DFT results

[TPSS] F2OSb2Sr2Ti2 (space group I4/mmm, #139): average DOS within approximately ±0.2 eV of the Fermi level = 0.413 states/eV per atom
[r2SCAN] AsNb9O25 (space group P4/n, #85), +3% strain along [110], no Poisson relaxation (remark: doubtful): CBM effective mass = 1.25 m0
[PBEsol] AsBaCaH (space group P6_3mc, #186): CBM effective mass = 1.51 m0
[r2SCAN] SeSn3Te2 (space group P-3m1, #164), uniaxially strained by +0.5% along [0001]: V/N = 30.6 Å^3/atom
[BEEF-vdW] Ca3OZn (space group Pm-3m, #221), (110) in-plane biaxial strain of +1%: V/N = 23.5 Å^3/atom
[HSE06+D3(BJ)] 2H-NbSe2 (space group P6_3/mmc, #194): Voigt-Reuss-Hill Poisson ratio ν_VRH = 0.282
[LDA] CaGeIn2 (space group Fm-3m, #225): average DOS within approximately ±0.2 eV of the Fermi level = 0.334 states/eV per atom, average electron speed at the Fermi level = 9.190 10⁵ m/s
[BEEF-vdW] Ba3FeMn2O9 (space group P3m1, #156), (0001) in-plane biaxial strain of -0.75%: average DOS within approximately ±0.4 eV of the Fermi level = 0.439 states/eV per atom, spin polarization ratio near the Fermi energy = 30.16 %, maximum local spin moment = 3.176 μ_B
[v2-sregTM] ordered BaMg2Zn0.5Cd0.5Cu (space group P4mm, #99) (remark: doubtful): average DOS within approximately ±0.4 eV of the Fermi level = 0.618 states/eV per atom
[r²SCAN+SOC] CuInSSe (space group Cc, #9), 67% unlike-species pairs, P1 ordering (remark: doubtful: it includes the strain energy of another functional's geometry): ΔE relative to the Cc configuration = -0.008 meV/atom
[DD-RSH-CAM] O4PtSe (space group Cmcm, #63), pressure: 5 GPa: computed E_g^dir = 2.384 eV
[LDA+U] Br6CoRh (space group R-3, #148): average DOS within approximately ±0.2 eV of the Fermi level = 0.802 states/eV per atom, spin polarization ratio near the Fermi energy = 1.13 %, maximum local spin moment = 2.476 μ_B
[PET-OMat-S (machine-learned potential)] CrI6Na3 (space group P-31c, #163): ΔH_f = -1.02 eV per atom
[r²SCAN+D3(BJ)] GaIn5Se6 (space group Cm, #8), (001) in-plane biaxial strain of +1%: V/N = 29.0 Å^3/atom
[LDA] Bi2Mn6Ni (space group P-62m, #189) (remark: doubtful: it relaxed to a cell whose proportions differ from the given one's by over 8%): computed bandgap = 0.00 eV
[MACE-MPA-0 (machine-learned potential)] FeNi4Pd (space group C2/m, #12) (remark: without LO-TO splitting): ω_max(Γ) = 242 cm⁻¹
[BEEF-vdW] HfTa2NbC3 (space group R3m): average DOS within approximately ±0.2 eV of the Fermi level = 0.665 states/eV per atom
[PBEsol] Ba4Au2BiP (space group Pmmm): lowest zone-center optical phonon frequency (negative if imaginary) = 27.33 cm⁻¹
[MACE-MPA-0 (machine-learned potential)] Cu5Ta3 (space group P4/mmm, #123), (001) in-plane biaxial strain of +1.6%: strain energy = 3.498 meV/atom, mean in-plane normal stress in the tension-positive convention = 2.320 GPa
[HSE06] Pb2CdSnSe4 (space group R3m): computed bandgap = 0.68 eV
[GAM] Pb2YFe3O8 (space group P4/mmm) (remark: doubtful: it includes the strain energy of another functional's geometry): ΔH_f = -1.33 eV per atom
[HSE06] O5SbSrV (space group P-1, #2), (100) in-plane biaxial strain of -1%: computed bandgap = 3.46 eV
[r2SCAN] C2CrHf4N3 (space group I4mm, #107) (remark: not the ground state): magnetic moment = 0.26 μB per atom
[r2SCAN] Li3N (space group P6/mmm, #191): ΔH_f = -0.49 eV per atom; vs experiment: formation enthalpy -166.1 kJ/mol (powder, high-temperature oxide melt drop solution calorimetry)